DFT results

We ran PET-OMat-S (machine-learned potential) on Pt substituting for Fe in Fe2Co3Ni3 [P-1] (1 in 8) and found that its energy of substitution is -0.4 eV.
When Cr$_{3}$TiC$_{2}$Si$_{2}$ [P3m1] is calculated with OFR2, the N(E) within ~0.4 eV of E$_{F}$ is 0.650 states/eV per atom, the spin polarization near the Fermi level is 0.36 % and the highest spin magnetic moment among all atomic sites is 1.251 Bohr magnetons.
When Ir$_{2}$VTiSc [I-4m2] is calculated with vdW-DF3-opt2, the V/N is 18 Å3/atom.
When a neutral Cu interstitial (Cu$_{i}$) in MnCuTe$_{2}$ [P-4m2] (supercell of 32 atoms) is calculated with r2SCAN, the N(E) within ~0.4 eV of E$_{F}$ is 0.402 states/eV per atom, the spin polarization near the Fermi level is 69.49 %, the total magnetization of the cell is 33 Bohr magnetons and the highest spin magnetic moment among all atomic sites is 4.313 Bohr magnetons.
When the (010) facet of sigma-Ni$_{2}$P$_{2}$O$_{7}$ [P2$_{1}$/c] (t$_{film}$ = 9.8 Å) is calculated with HSE06 (remark: not the ground state), the surface energy σ is 0.6 J/m2.
When the (100) facet of AgKF$_{3}$ [Pnma] (t$_{film}$ = 12.3 Å) is calculated with HSE06, the N(E) within ~0.2 eV of E$_{F}$ is 0.182 states/eV per atom.
We ran PBEsol on Ga at the Ge position (GaGe) in Co$_{6}$SiGe$_{2}$ [P-62m] (site fraction 1/6) and found that its N(E) within ~0.4 eV of E$_{F}$ is 1.267 states/eV per atom, its spin polarization near the Fermi level is -51.02 %, its total magnetization of the cell is 15.44 Bohr magnetons and its highest spin magnetic moment among all atomic sites is 0.980 Bohr magnetons.
When Zn$_{2}$Cd$_{3}$SSe$_{4}$ [R3m] is calculated with HSE06, the formation energy is -0.8 eV atom⁻¹.
When GaLiS$_{2}$ [Cm] is calculated with SevenNet-l3i5 (machine-learned potential), the V/N is 18 Å3/atom. In the lab, GaLiS2 (Pna21) shows a volume of 20.01 Å³/atom (diffraction).
When neutral Pd on the Cu site (PdCu) in Sn$_{4}$CuPd [Fmmm] (supercell of 24 atoms) is calculated with r2SCAN, the average outward displacement of the defect's nearest neighbors is 0.026 Å and the largest displacement of a host atom is 0.164 Å.
When Ag$_{2}$BaGeSe$_{2}$S$_{2}$ [Fmm2] is calculated with SevenNet-l3i5 (machine-learned potential) (remark: doubtful: the cell and its end members may not have kept one structure), the energy of mixing ΔE$_{mix}$ (reference states: BaAg$_{2}$GeS$_{4}$ and BaAg$_{2}$GeSe$_{4}$, both in space group I-42m) is 7.171 meV per atom.
We ran SCAN+rVV10 on the (110) facet of CoMn$_{2}$Sb [F-43m] (t$_{film}$ = 4.2 Å) and found that its magnetization M is 2.4 μB/atom.
When Mn at the Fe position (MnFe) in IrFeYSi$_{2}$ [I-4m2] (site fraction 1/5) is calculated with SCAN+rVV10, the N(E) within ~0.4 eV of E$_{F}$ is 0.423 states/eV per atom, the spin polarization near the Fermi level is -6.79 %, the total magnetization of the cell is 2.884 Bohr magnetons and the highest spin magnetic moment among all atomic sites is 3.138 Bohr magnetons.
When Ni$_{3}$Co$_{3}$V [P6$_{3}$/m] is calculated with PBEsol (remark: without LO-TO splitting), the top zone-centre optical mode is 309 1/cm.
When the (110) facet of NbK$_{3}$O$_{2}$S$_{2}$ [Fmm2] (t$_{film}$ = 17.2 Å) is calculated with HSE06, the mean nearest-neighbour distance is 2.280 Å, the geometric slab thickness excluding atomic radii is 16.23 Å and the minimum atomic pair distance r$_{min}$ is 1.778 Å.
We ran MACE-MPA-0 (machine-learned potential) on TiZrHf$_{2}$N$_{4}$ [C2/m] and found that its K$_{0}$ is 261 GPa.
When orthorhombic InLaO$_{3}$ [Pnma] is calculated with DD-PBE0+SOC, the theoretical max. energy gap near E$_{F}$ is 4.827 eV and the theoretical HOMO-LUMO gap is 4.827 eV.
We ran PBEsol on the (100) facet of CuNiCo [P4/nmm] (t$_{film}$ = 3.7 Å) and found that its work function Φ is 4.5 eV.
When NaO [P4$_{2}$/mnm] is calculated with PBEsol, the theoretical VBM–CBM gap is 2.2 eV.
When CuNiSr$_{2}$As$_{2}$ [P-6m2] is calculated with MS2 (remark: doubtful), the N(E) within ~0.4 eV of E$_{F}$ is 0.360 states/eV per atom.
When As substituting for Se (next to 3 Zr) in Hf2ZrSe2Te4 [P3m1] (1 in 8) is calculated with rVV10, the N(E) within ~0.4 eV of E$_{F}$ is 0.240 states/eV per atom.
When the (010) facet of Ga$_{2}$Zn$_{6}$Mg [Immm] (t$_{film}$ = 7.4 Å) is calculated with PBEsol, the work function Φ is 4.3 eV.
We ran PBEsol on Pd$_{2}$Ag$_{2}$Ca$_{3}$Sr [P-4m2] and found that its theoretical VBM–CBM gap is 0.0 eV.
When the (11-20) facet of ReBaF$_{6}$ [R-3m] (t$_{film}$ = 11.2 Å) is calculated with HSE06, the conduction band minimum below the vacuum level is 3.3 eV.